Computed values

compound  symmetry  expt.  theory  bulk modulus [GPa]
Pd5Pb2Ge  Pbam, #55  -  r²SCAN  100
AgMo3O10  P2/c, #13  -  r2SCAN+U  48
TlBiMoO5  P-1, #2  -  r²SCAN  20
ordered CoGa0.5Al0.5  Fm-3m, #225  -  r²SCAN  178
CsIn2AsSe2  P-4m2  -  r2SCAN+rVV10  36
KBaHfWO6  F-43m, #216  -  r²SCAN  190
silicon disulfide  I4_1/acd, #142  -  r²SCAN  16
K3Ni2TaO6  C2/m, #12  -  r2SCAN+U  112
crednerite CuMnO2  -  bulk modulus 116 GPa (monoclinic distorted delafossite, powder, synchrotron XRD in diamond anvil cell)  r²SCAN  129
Nd3Ni7B2  P6_3/mmc, #194  -  r²SCAN  135
NiPtGe2  Pmn2_1, #31  -  r²SCAN  151
Sc2GeC  P6_3/mmc, #194  -  r²SCAN  109
Ta14HgTe2Se2  P-4m2, #115  -  r2SCAN+rVV10  54
LaAuSn  F-43m, #216  -  r²SCAN  75
Ta7BS2  I4/mmm, #139  -  r2SCAN+rVV10  114
V12Co8ZnSi3  R-3m  -  r²SCAN  215
NaLi5Ni6Sn6  P21/m  -  r²SCAN  71
Rb5Li4CuMg2Zn3TeS9  P1, #1  -  r2SCAN+rVV10  33
gadolinium aluminate  Pnma, #62  GdAlO3 (perovskite, Pnma): bulk modulus 203 GPa (isotropic aggregate)  r²SCAN  134
Sc2Ti11Mo8Pt3B24  Pmmm, #47  -  r²SCAN  251
Hg3Bi4Sb2  P-1, #2  -  r2SCAN+rVV10  26
beryllium nitride  R-3c, #167  -  r²SCAN  221
CrRu3  P63/mmc  -  r²SCAN  242
V2SiS4  Pnma  -  r2SCAN+rVV10  76